Calculated properties

[DFT (LDA)] MgZnO2 [R-3m], (11-20) surface, 6.1 Å film: calculated smallest direct gap = 0.724 eV [experiment: MgZnO2 (alloy, P63mc): band gap 4.5 eV (film)]